Simulation summary

* trigonal As2B3Sb(11-20) surface in P3m1, No. 156, film thickness 7.0 Å: revTPSS VBM depth below vacuum 5.03 eV
* orthorhombic Mg3SSeTe(100) surface in Imm2, No. 44, film thickness 8.5 Å: r²SCAN VBM depth below vacuum 5.82 eV
* CdO3Sn, (0001)-cut slab, ~15 Å thick, indexed on the ordered crystal's axes, outermost Cd replaced by Mg: PBE+D3 VBM depth below vacuum 6.05 eV
* orthorhombic Al2As4Ga3Sb(010) surface in Imm2, No. 44, film thickness 8.3 Å: PBEsol VBM depth below vacuum 4.79 eV
* MoSe2, 2D form: PBE VBM depth below vacuum 5.31 eV
* orthorhombic O5Ta2(100) surface in Cmmm, No. 65, film thickness 9.7 Å: PBEsol VBM depth below vacuum 6.17 eV
* SSeW, neutral selenium monovacancy in a sheet, 36-site supercell: PBEsol (remark: doubtful) VBM depth below vacuum 5.81 eV
* 1T-S2Sn, 2D form, N = 2 layers: PBE+D3(BJ) VBM depth below vacuum 6.74 eV [experiment: S2Sn (P-3m1): ionisation energy 6.44 eV (single crystal, 300 K, slight surface contamination, possible band bending, XPS)]
* cuprite Cu2O(111) surface, film thickness 9.7 Å: PBEsol VBM depth below vacuum 4.81 eV [experiment: ionisation energy 5.54 eV (cuprite, simple cubic, (111) face, 300 K, photoemission with 6 eV laser light)]
* rhombohedral B2NP(11-20) surface in R3m, No. 160, film thickness 7.2 Å: vdW-DF-cx VBM depth below vacuum 5.06 eV
* cadmoselite (CdSe), (10-10) face, film thickness 11.2 Å: PBE+D3(BJ) VBM depth below vacuum 5.66 eV [experiment: CdSe (P63mc): ionisation energy 6.62 eV (photoemission)]
* In3PAsSb in Imm2, (100) surface, 8.9 Å film: PBE+D3(BJ) VBM depth below vacuum 4.69 eV